First-principles data

| Compound | Space group | Functional | Result | expt. |
|---|---|---|---|---|
| Li2N2S5O | C2 | DFT-LDA | calculated density 2.481 g/cc; mean nearest-neighbour (NN) spacing 1.643 Å; unit cell dimension a 9.677 Å; length of lattice vector b 5.454 Å; c-axis lattice parameter 6.602 Å; lattice parameter β (conventional cell) 123.1 deg | - |
| zircon-type ScAsO4 | I41/amd | r2SCAN meta-GGA | calculated density 4.371 g/cc; mean nearest-neighbour (NN) spacing 1.769 Å; unit cell dimension a 6.744 Å; c-axis lattice parameter 6.144 Å; mean interatomic distance between arsenic and its 4 nearest neighbouring atoms 1.693 Å | a = 6.71, c = 6.113 Å (zircon) |
| Ga3AsP2O12 | C2 | r2SCAN meta-GGA | calculated density 3.777 g/cc; mean nearest-neighbour (NN) spacing 1.623 Å; unit cell dimension a 8.628 Å; length of lattice vector b 4.896 Å; c-axis lattice parameter 11.20 Å; lattice parameter β (conventional cell) 90.11 deg | - |
| TaNbW2S5O3 | Cm | r2SCAN meta-GGA | calculated density 7.269 g/cc; mean nearest-neighbour (NN) spacing 2.154 Å; unit cell dimension a 7.212 Å; length of lattice vector b 8.450 Å; c-axis lattice parameter 6.372 Å; lattice parameter β (conventional cell) 90.91 deg | - |
| Hf3ZrAl12 | Amm2 | r2SCAN meta-GGA | calculated density 5.832 g/cc; mean nearest-neighbour (NN) spacing 2.814 Å; unit cell dimension a 5.634 Å; length of lattice vector b 5.635 Å; c-axis lattice parameter 17.05 Å; mean interatomic distance between zirconium and its 12 nearest neighbouring atoms 2.891 Å | - |
| Cu2AlGaS4 | I-4 | DFT (PBEsol) | calculated density 4.019 g/cc; mean nearest-neighbour (NN) spacing 2.273 Å; unit cell dimension a 5.272 Å; c-axis lattice parameter 10.47 Å; mean interatomic distance between aluminum and its 4 nearest neighbouring atoms 2.269 Å; mean interatomic distance between gallium and its 4 nearest neighbouring atoms 2.290 Å | - |
| Ga4Al2As3P3 | P1 | r2SCAN meta-GGA | calculated density 4.186 g/cc; mean nearest-neighbour (NN) spacing 2.383 Å; unit cell dimension a 6.790 Å; length of lattice vector b 6.791 Å; c-axis lattice parameter 7.557 Å; mean interatomic distance between phosphorus and its 4 nearest neighbouring atoms 2.375 Å | - |
| AlGaB2As4 | P-42m | DFT (PBEsol) | calculated density 4.839 g/cc; mean nearest-neighbour (NN) spacing 2.212 Å; unit cell dimension a 5.154 Å; c-axis lattice parameter 5.399 Å; mean interatomic distance between aluminum and its 4 nearest neighbouring atoms 2.394 Å; mean interatomic distance between boron and its 4 nearest neighbouring atoms 2.150 Å | - |
| PdPtTe4 | C2/m | DFT (PBE) | calculated density 8.811 g/cc; mean nearest-neighbour (NN) spacing 2.723 Å; unit cell dimension a 12.71 Å; length of lattice vector b 4.092 Å; c-axis lattice parameter 7.094 Å; lattice parameter β (conventional cell) 123.9 deg | - |
| ZrB2 | Cmmm | DFT (PBE) | calculated density 6.071 g/cc; mean nearest-neighbour (NN) spacing 2.070 Å; mean interatomic distance between zirconium and its 12 nearest neighbouring atoms 2.548 Å | ZrB2 (P6/mmm): density 6.09 g/cm³ (X-ray density) |
| NbTaTi2O8 | C2/m | DFT (PBEsol) | calculated density 6.225 g/cc; mean nearest-neighbour (NN) spacing 1.989 Å; unit cell dimension a 9.448 Å; length of lattice vector b 5.950 Å; c-axis lattice parameter 4.723 Å; lattice parameter β (conventional cell) 91.10 deg | - |
| Cd6Mg5HgS6Te6 | P31m | r2SCAN meta-GGA | calculated density 4.609 g/cc; mean nearest-neighbour (NN) spacing 2.626 Å; unit cell dimension a 7.552 Å; c-axis lattice parameter 14.26 Å; mean interatomic distance between mercury and its 4 nearest neighbouring atoms 2.735 Å; mean interatomic distance between magnesium and its 4 nearest neighbouring atoms 2.692 Å | - |
| sulvanite Cu3NbSe4 | P-43m | DFT (PBE) | calculated density 5.314 g/cc; mean nearest-neighbour (NN) spacing 2.465 Å; unit cell dimension a 5.722 Å; mean interatomic distance between selenium and its 4 nearest neighbouring atoms 2.469 Å | a = 5.638 Å (X-ray diffraction) |
| In2Ga2N3As | Cm | DFT (PBEsol) | calculated density 6.359 g/cc; mean nearest-neighbour (NN) spacing 2.091 Å; unit cell dimension a 13.14 Å; length of lattice vector b 3.426 Å; c-axis lattice parameter 6.311 Å; lattice parameter β (conventional cell) 116.7 deg | - |
| GaIn4Sb5 | Imm2 | r2SCAN meta-GGA | calculated density 5.573 g/cc; mean nearest-neighbour (NN) spacing 2.768 Å; unit cell dimension a 4.578 Å; length of lattice vector b 22.89 Å; c-axis lattice parameter 6.469 Å; mean interatomic distance between indium and its 4 nearest neighbouring atoms 2.832 Å | - |
| HfSnS4 | P2/m | r2SCAN+D3(BJ) | calculated density 5.146 g/cc; mean nearest-neighbour (NN) spacing 2.544 Å; mean interatomic distance between hafnium and its 6 nearest neighbouring atoms 2.555 Å; mean interatomic distance between tin and its 6 nearest neighbouring atoms 2.569 Å | - |
| Na2Li2Ba3SrH12 | P-4m2 | DFT (PBE) | calculated density 3.463 g/cc; mean nearest-neighbour (NN) spacing 2.144 Å; unit cell dimension a 5.788 Å; c-axis lattice parameter 8.181 Å; mean interatomic distance between barium and its 12 nearest neighbouring atoms 2.906 Å; mean interatomic distance between strontium and its 12 nearest neighbouring atoms 2.864 Å | - |
| RbAgTiO3 | C2/c | DFT (PBEsol) | calculated density 4.966 g/cc; mean nearest-neighbour (NN) spacing 2.040 Å; unit cell dimension a 6.387 Å; length of lattice vector b 11.07 Å; c-axis lattice parameter 5.552 Å; lattice parameter β (conventional cell) 99.94 deg | - |
| K2BiNbO6 | Fm-3m | DFT (PBE) | calculated density 5.634 g/cc; mean nearest-neighbour (NN) spacing 2.193 Å; unit cell dimension a 8.249 Å; mean interatomic distance between potassium and its 3 nearest neighbouring atoms 2.917 Å | - |
| Zr3Ru3V2Si | P-6 | DFT (PBE) | calculated density 7.850 g/cc; mean nearest-neighbour (NN) spacing 2.601 Å; unit cell dimension a 6.566 Å; c-axis lattice parameter 4.005 Å; mean interatomic distance between silicon and its 9 nearest neighbouring atoms 2.679 Å; mean interatomic distance between vanadium and its 9 nearest neighbouring atoms 2.697 Å | - |
| Ca2Si2P3Br3 | Cm | DFT (PBEsol) | calculated density 3.162 g/cc; mean nearest-neighbour (NN) spacing 2.476 Å; unit cell dimension a 17.26 Å; length of lattice vector b 3.960 Å; c-axis lattice parameter 7.251 Å; lattice parameter β (conventional cell) 96.33 deg | - |
| LiNO3 | R-3c | DFT (PBE) | calculated density 2.280 g/cc; mean nearest-neighbour (NN) spacing 1.450 Å; unit cell dimension a 4.754 Å; c-axis lattice parameter 15.39 Å; mean interatomic distance between lithium and its 6 nearest neighbouring atoms 2.182 Å | density 2.36 g/cm³, a = 4.692, c = 15.22 Å |
| Bi4O4TeSe | Cmmm | r2SCAN meta-GGA | calculated density 9.386 g/cc; mean nearest-neighbour (NN) spacing 2.541 Å; unit cell dimension a 5.582 Å; length of lattice vector b 12.56 Å; c-axis lattice parameter 5.583 Å; mean interatomic distance between selenium and its 20 nearest neighbouring atoms 3.622 Å | - |
| Sb4Se3S3 | C2/m | PBE+D3(BJ) | calculated density 5.437 g/cc; mean nearest-neighbour (NN) spacing 2.728 Å; unit cell dimension a 18.70 Å; length of lattice vector b 3.950 Å; c-axis lattice parameter 6.826 Å; lattice parameter β (conventional cell) 96.62 deg | - |